DFT results

- AlNaSSe (space group No. 160): SevenNet-0 (machine-learned potential) mean atomic volume 19.9 Å3/atom
- MoNb2Ti (space group No. 123), +1% strain applied along the [001] axis: CHGNet 0.3.0 (machine-learned potential) mean atomic volume 17.3 Å3/atom
- CKNO (space group No. 160): vdW-DF2 mean atomic volume 20.0 Å3/atom
- Ag5Li3 (space group P4/mmm), +1% biaxial strain in the (110) plane: PET-MAD-S 1.6 (machine-learned potential) mean atomic volume 17.9 Å3/atom
- Mg2O8V3 (space group No. 12), biaxial ε_∥ = +3%, (001) plane: r2SCAN mean atomic volume 10.6 Å3/atom
- Si2GeC3 (space group Cm): r2SCAN mean atomic volume 10.8 Å3/atom
- Ge2IrLiO6 (space group No. 146): PBEsol mean atomic volume 9.7 Å3/atom
- Co3Cu5Pt4 (space group No. 156), +1.5% strain applied along the [11-20] axis: r2SCAN mean atomic volume 13.0 Å3/atom
- C10H24Cu2N4O8 (space group No. 2), 8 GPa: r2SCAN+D3(BJ) (remark: not the ground state) mean atomic volume 6.7 Å3/atom [expt.: C10H24Cu2N4O8 (P-1) at ambient pressure: volume 8.57 Å³/atom (123 K, diffraction)]
- HgLa2Rh3 (space group No. 166): vdW-DF3-opt1 mean atomic volume 19.8 Å3/atom
- Ga2Mg6Ni (space group No. 189): PBEsol mean atomic volume 18.5 Å3/atom
- Pb2MgZnSe4 (space group Pmmm): SevenNet-0 (machine-learned potential) mean atomic volume 25.5 Å3/atom
- InLa2O6Sc (space group No. 12): PBEsol mean atomic volume 13.5 Å3/atom
- FeSbO4 (space group I41md): PBEsol mean atomic volume 11.0 Å3/atom
- SbGaSeTe2 (space group R3m): LDA mean atomic volume 26.8 Å3/atom
- NOIF4 (space group I4cm), at 1 GPa: rev-vdW-DF2 mean atomic volume 15.5 Å3/atom
- Fe3GeMn2 (space group No. 194): r2SCAN mean atomic volume 13.2 Å3/atom
- Mo2Cu3Ni3 (space group P-6m2): MACE-MPA-0 (machine-learned potential) mean atomic volume 12.6 Å3/atom
- LiS8 (space group No. 8), 1.5 GPa: PET-MAD-S 1.6 (machine-learned potential) mean atomic volume 21.7 Å3/atom
- ordered Cd0.5Zn0.5Pd (space group No. 225): SCAN mean atomic volume 15.4 Å3/atom
- L12 GaPt3 (space group No. 221): PET-OMat-S (machine-learned potential) mean atomic volume 15.3 Å3/atom [expt.: GaPt3 (P4/mbm): volume 14.76 Å³/atom (diffraction)]
- Cd3MnS2Se2 (space group No. 166): PBEsol mean atomic volume 20.2 Å3/atom
- CuFeS2 (space group P-4m2): PBEsol (remark: doubtful) mean atomic volume 16.0 Å3/atom [expt.: volume 18.03 Å³/atom (diffraction)]
- FeLaSi (space group No. 129), biaxial ε_∥ = -3%, (100) plane: optB88-vdW mean atomic volume 19.1 Å3/atom